Computed values

indium monoiodide [Cmcm, #63], at 3 GPa by GW (G₀W₀@PBE) → calculated band gap 1.19 eV
Li3As [I4/mmm], on the lattice of Li3Sb by r2SCANh → calculated band gap 1.86 eV
Pt2Ni2SiGe3 [Pm], +0.5% uniaxial strain along [001] by DFT (PBE) → calculated band gap 0.00 eV
Fe3Al [Fm-3m], at 10 GPa by PET-OMat-S (machine-learned potential) → mean atomic volume 10.8 Å³ per atom
MoRuN [I-4m2, #119], at 12 GPa by optB88-vdW → N(E) within ~0.2 eV of E_F 0.817 states/eV per atom
ZrVCN [P4/mmm, #123] by PET-MAD-S 1.6 (machine-learned potential) (remark: without LO-TO splitting) → ω_max(Γ) 616 cm^-1
MgPb2Zn3Se6 [P31m, #157] by HSE06 hybrid DFT → calculated E_g^dir 1.465 eV
Mo5Co3Pt2 [P4/mmm, #123] by DFT (PBE) → mean atomic volume 13.9 Å³ per atom
CaBaTi2O6 [Pmm2, #25] by DFT (PBEsol) → crystallographic density D_x 5.017 g/cm^3, ⟨d_NN⟩ 2.024 Å, lattice parameter a 3.882 Å, unit-cell parameter b 7.755 Å, ⟨d⟩ from the Ba site to its 4 NNs 2.758 Å
In2ClI [Amm2, #38], -0.75% uniaxial strain along [010] by DFT-LDA → mean atomic volume 30.4 Å³ per atom
2H delafossite copper indium oxide by PET-OMAD-S (machine-learned potential) → mean atomic volume 13.7 Å³ per atom [experiment: CuInO2 (R-3m): volume = 13.60 Å³/atom (diffraction)]
HoAuSn [F-43m, #216], +1% biaxial strain in the (001) plane by MACE-MPA-0 (machine-learned potential) → mean atomic volume 25.4 Å³ per atom [experiment: unstrained HoAuSn (F-43m): volume = 24.22 Å³/atom (diffraction)]
Al2B2N3P [P3m1, #156] by PBE+D3 → N(E) within ~0.4 eV of E_F 0.132 states/eV per atom
TiWAl2Ru2 [Imm2, #44], on the lattice of TiWAl2Co2 by RPBE → N(E) within ~0.2 eV of E_F 1.013 states/eV per atom
Ti3Ta2Ru4Cu [P4mm, #99], +0.8% biaxial strain in the (001) plane by DFT (PBEsol) → calculated band gap 0.00 eV
MoSTe [R3m, #160], -1.6% biaxial strain in the (0001) plane by optB88-vdW → mean atomic volume 21.7 Å³ per atom